compound, symmetry, system, functional, remark, result, experiment
MnP-type FeAs, "Pnma, #62", -1.2% biaxial strain in the (010) plane, r2SCAN meta-GGA, doubtful, density of states within about 0.2 eV of the Fermi level 0.109 states/eV per atom, -
In3B5C, "Amm2, #38", -, rSCAN, -, density of states within about 0.2 eV of the Fermi level 0.202 states/eV per atom, -
ZrAl, P4/mmm, -1.6% uniaxial strain along [001], vdW-DF-C09, -, "density of states within about 0.2 eV of the Fermi level 0.750 states/eV per atom; mean Fermi velocity 4.864 10⁵ m/s; energy relative to the unstrained cell 1.540 meV/atom; uniaxial stress, positive in tension -1.758 GPa", -
In2Ga2AsSb3, Imm2, at 0.5 GPa, r2SCAN meta-GGA, -, density of states within about 0.2 eV of the Fermi level 0.446 states/eV per atom, -
AgNi, "P4/mmm, #123", -2.4% uniaxial strain along [001], r2SCAN meta-GGA, -, density of states within about 0.2 eV of the Fermi level 1.068 states/eV per atom; mean Fermi velocity 3.347 10⁵ m/s; spin polarisation near the Fermi level -68.09 %; largest spin moment on one atom 0.411 μB, -
CsTlBr3, "Pm-3m, #221", -, PBE+D3(BJ), -, density of states within about 0.2 eV of the Fermi level 0.230 states/eV per atom, -
Pb2BiNbO6, "P4/mmm, #123", on the lattice of Ba2BiNbO6, DFT (PBE), -, density of states within about 0.2 eV of the Fermi level 0.162 states/eV per atom, -
ordered Ge0.5Sn1.5C3, "R3m, #160", -, rev-vdW-DF2, -, density of states within about 0.2 eV of the Fermi level 0.180 states/eV per atom, -
ordered Hf0.5Ti0.5IrSi2, "Pm, #6", -2% uniaxial strain along [010], r2SCAN meta-GGA, -, "density of states within about 0.2 eV of the Fermi level 0.494 states/eV per atom; energy relative to the unstrained cell 2.767 meV/atom; uniaxial stress, positive in tension -2.929 GPa", -
TaWMo3Cu, "R3m, #160", -, DFT (PBEsol), -, density of states within about 0.2 eV of the Fermi level 0.707 states/eV per atom, -
CaCu5-type LaCo5, -, -, rev-vdW-DF2, -, density of states within about 0.2 eV of the Fermi level 1.635 states/eV per atom; spin polarisation near the Fermi level -79.38 %; largest spin moment on one atom 1.427 μB, "ordered moment = 1.6 μB (for Co, 293 K, time-of-flight neutron powder diffraction)"
Nb4TiCN4, R3m, at 2.5 GPa, DFT (PBE), -, density of states within about 0.2 eV of the Fermi level 0.450 states/eV per atom, -
GaP, "P63/mmc, #194", at 1.5 GPa, rev-vdW-DF2, -, density of states within about 0.2 eV of the Fermi level 0.126 states/eV per atom; shear modulus (Hill average) 15.22 GPa; Young's modulus (Hill average) 41.32 GPa; elastic constant C11 176.9 GPa; elastic constant C12 123.2 GPa; elastic constant C13 7.47 GPa, "GaP (F-43m) at ambient pressure: shear modulus = 56.5 GPa; GaP (zincblende, F-43m) at ambient pressure: Young's modulus = 142.9 GPa (isotropic polycrystal average)"
AuMn, Pm-3m, -, LDA (VWN), not the ground state, density of states within about 0.2 eV of the Fermi level 0.715 states/eV per atom; mean Fermi velocity 5.487 10⁵ m/s; spin polarisation near the Fermi level -54.07 %; largest spin moment on one atom 3.757 μB, "AuMn (body-centred tetragonal, c/a < 1, P4/mmm): ordered moment = 4.2 μB (for Mn)"
PtPdSi2, "P21/m, #11", -0.5% uniaxial strain along [100], DFT (PBEsol), -, "density of states within about 0.2 eV of the Fermi level 0.235 states/eV per atom; energy relative to the unstrained cell 0.306 meV/atom; uniaxial stress, positive in tension -1.014 GPa", -
PtPd3Ge2Si2, Pm, +3.38% shear strain between [100] and [010], r2SCAN meta-GGA, -, density of states within about 0.2 eV of the Fermi level 0.238 states/eV per atom, -
TaWMo, Amm2, -, DFT-LDA, -, density of states within about 0.2 eV of the Fermi level 0.475 states/eV per atom, -
PtCu3Al4, "P4/mmm, #123", "+3% biaxial strain in the (001) plane, other dimensions held", DFT (PBE), -, density of states within about 0.2 eV of the Fermi level 0.261 states/eV per atom, -
WC-type MoN, "P-6m2, #187", -1% biaxial strain in the (10-10) plane, DFT (PBEsol), -, "density of states within about 0.2 eV of the Fermi level 0.517 states/eV per atom; mean Fermi velocity 6.512 10⁵ m/s; energy relative to the unstrained cell 5.095 meV/atom; mean in-plane stress, positive in tension -8.366 GPa", -
Ba2PbSnO6, P4/mmm, -, DFT (PBEsol), -, density of states within about 0.2 eV of the Fermi level 0.214 states/eV per atom, -
AuAl, P21/m, -, PBE+D4, -, density of states within about 0.2 eV of the Fermi level 0.275 states/eV per atom, -
Fe2BSb, P21, -, DFT (PBE), -, density of states within about 0.2 eV of the Fermi level 0.669 states/eV per atom; spin polarisation near the Fermi level -39.87 %; largest spin moment on one atom 2.316 μB, -
PdAuAg6, P4/mmm, -2% uniaxial strain along [001], DFT (PBEsol), -, "density of states within about 0.2 eV of the Fermi level 0.236 states/eV per atom; energy relative to the unstrained cell 1.176 meV/atom; uniaxial stress, positive in tension -1.126 GPa", -
NiCu7, "C2/m, #12", +2.4% biaxial strain in the (001) plane, DFT (PBE), -, density of states within about 0.2 eV of the Fermi level 0.374 states/eV per atom, -